We ran r²SCAN on a (111) film of Hf2Co6B (about 9 Å thick (on the ordered crystal's own axes), with Fe for the outermost Co) and found that its electronic DOS in a window of about ±0.2 eV centered on the Fermi energy is 0.648 states/eV per atom, its spin polarisation near the Fermi level is -68.58 % and its maximum spin magnetic moment on a single atom is 2.586 μB.

When tetragonal Sr2Pt4Ga3Sn [P-4m2, no. 115] is calculated with r²SCAN+D3(BJ), the electronic DOS in a window of about ±0.4 eV centered on the Fermi energy is 0.440 states/eV per atom.

We ran BEEF-vdW on monoclinic Au2Ga5 [C2/c, no. 15] and found that its electronic DOS in a window of about ±0.4 eV centered on the Fermi energy is 0.275 states/eV per atom.

We ran optB86b-vdW on tetragonal HfFeGe [I4/mmm, no. 139] (remark: doubtful: it includes the strain energy of another functional's geometry) and found that its formation energy per atom is -0.5 eV per atom.

We ran SG4 on the neutral point defect Sn_Nb (site 2 of 2) in monoclinic SnZrNb2S8 [P2/m, no. 10] (relative to the pure elements, supercell of 24 atoms) (remark: doubtful: it includes the strain energy of another functional's geometry) and found that its formation energy is 1.8 eV.

Measurements on NdFe4P12 (Im-3) find a = 7.808 Å (X-ray diffraction). We ran GGA-PBEsol on filled skutterudite NdFe4P12 and found that its lattice parameter a is 7.701 Å.

When HfRhCuZn [F222] is calculated with GGA-PBEsol, the cell volume per atom is 15 Å³/atom.

When the neutral point defect P_Ga (site 4 of 4) in rhombohedral Ga6N5P [R3, no. 146] (relative to the pure elements, supercell of 24 atoms) is calculated with HSE06 (remark: doubtful: it includes the strain energy of another functional's geometry), the formation energy is 4.0 eV.

When the (001) surface plane of orthorhombic ScPtAl [Pnma, no. 62] (15.0 Å slab) is calculated with HSE06, the electronic DOS in a window of about ±0.2 eV centered on the Fermi energy is 0.423 states/eV per atom.

When the (110) surface of ZnHfN2 [I-42d] (9.9 Å film) is calculated with GGA-PBEsol, the calculated band-gap energy is 1.3 eV.

When a neutral P vacancy (site 1 of 2) in Y4P3Se [I4/mmm] (32-atom cell, from the pure elements) is calculated with HSE06 (remark: doubtful: it includes the strain energy of another functional's geometry), the formation energy is 4.1 eV.

When the point defect Nb_Ag in 2H delafossite silver aluminate (1 of 8 replaced) is calculated with GGA-PBEsol (remark: doubtful: the moment doesn't fit the electron count, so bands are partly filled on this k-mesh), the calculated HOMO-LUMO energy gap ΔE_HL is 0.000 eV.